Task: estimate the r²SCAN result for a neutral Ru antisite on the Mo site in Nb2MoRu (No. 123) (calculated in a cell of 32 atoms).
Answer: N(E) within ~0.4 eV of E_F 0.567 states/eV per atom

Q: What does HSE give for Sc2FeAg (No. 123)?
A: The N(E) within ~0.4 eV of E_F is 0.357 states/eV per atom.

Q: What does r²SCAN give for PtCu6 (R-3m)?
A: The cell length a is 4.086 Å and the lattice constant c is 17.61 Å.

Task: estimate the r²SCAN result for a neutral Ti monovacancy (13-fold site) in Ti5Mo (No. 2) (calculated in a cell of 36 atoms).
Answer: mean radial shift ⟨Δr⟩ of the defect's first neighbours (negative if inward) -0.007 Å and largest host-atom relaxation distance 0.289 Å

Q: What does GGA-PBEsol give for ScRu2P2 (I4/mmm)?
A: The N(E) within ~0.4 eV of E_F is 0.390 states/eV per atom.

Q: What does r²SCAN give for a (010)-oriented Ga3NAsSb surface (No. 8) (t_film = 3.8 Å)?
A: The electron affinity is 3.56 eV.

Q: What does r²SCAN give for a neutral Te antisite on the Cd site (next to 2 Se and 2 Te) in Cd4ZnSeTe4 (No. 119) (30-atom supercell, referenced to the pure elements)?
A: The ΔE_f is 2.91 eV.

Q: What does r²SCAN give for ordered Mg0.75Cd0.25Se (No. 215)?
A: The cell length a is 5.992 Å.

Q: What does OFR2 give for a neutral Al monovacancy in Ag3Al (No. 123) (calculated in a cell of 32 atoms)?
A: The N(E) within ~0.4 eV of E_F is 0.289 states/eV per atom.

Q: What does GGA-PBEsol give for a neutral W antisite on the Al site (site 1 of 6) in TiNbW2Al12 (No. 47) (calculated in a cell of 32 atoms)?
A: The N(E) within ~0.4 eV of E_F is 0.360 states/eV per atom.

Task: estimate the GGA-PBEsol result for Pb at the Ag position in Pd5AgSi (No. 123) (1 of 4 replaced).
Answer: ΔE_sub -1.11 eV

Q: What does GGA-PBEsol give for Sr3InAlSi2 (No. 44)?
A: The bulk modulus K is 44 GPa.

Task: estimate the r²SCAN result for a neutral C interstitial in CrRh2Co (I4/mmm) (32-atom cell).
Answer: largest host-atom relaxation distance 0.171 Å

Task: estimate the HSE result for a neutral In monovacancy (site 7 of 7) in In7PAs4Sb2 (No. 160) (42-atom supercell, referenced to the pure elements) (remark: doubtful: it includes the strain energy of another functional's geometry).
Answer: ΔE_f 4.41 eV

Q: What does MACE-MPA-0 (machine-learned potential) give for B5P2AsSb2 (No. 160)?
A: The G_H is 58.15 GPa, the E_VRH is 153.2 GPa, the elastic tensor component C11 is 212.6 GPa, the elastic tensor component C12 is 92.25 GPa, the elastic tensor component C13 is 95.30 GPa and the elastic tensor component C33 is 276.6 GPa.

Q: What does HSE give for YScIrNi (No. 216)?
A: The calculated band gap is 0.00 eV.

Q: What does HSE give for the (100) surface of V3Ru5 (Pbam) (5.2 Å film)?
A: The calculated band gap is 0.00 eV.

Q: What does GGA-PBEsol give for HfIrSn (Pnma)?
A: The N(E) within ~0.4 eV of E_F is 0.469 states/eV per atom.

Q: What does HSE give for an ultrathin sheet of CrSeI (No. 11) (1L)?
A: The calculated band gap is 1.61 eV.

Q: What does HSEsol give for GeI2 (P63mc)?
A: The effective mass of electrons is 0.29 mₑ.

Experimentally, GeO2 (rutile, P42/mnm) has a band gap of 4.68 eV (10 K, optical absorption).
Task: estimate the evGW0@r²SCAN result for GeO2 (No. 62).
Answer: calculated minimum vertical band gap 6.103 eV

Task: estimate the HISS result for Al2SSe2 (Imm2).
Answer: effective mass of electrons 0.37 mₑ

Task: estimate the WC result for Ta8Ag (I4/mmm).
Answer: N(E) within ~0.2 eV of E_F 0.888 states/eV per atom

Q: What does HSE give for Mn substituting for Ni (site 3 of 7) in IrNi7GeSi7 (Pm) (14.3% Mn)?
A: The N(E) within ~0.4 eV of E_F is 0.167 states/eV per atom.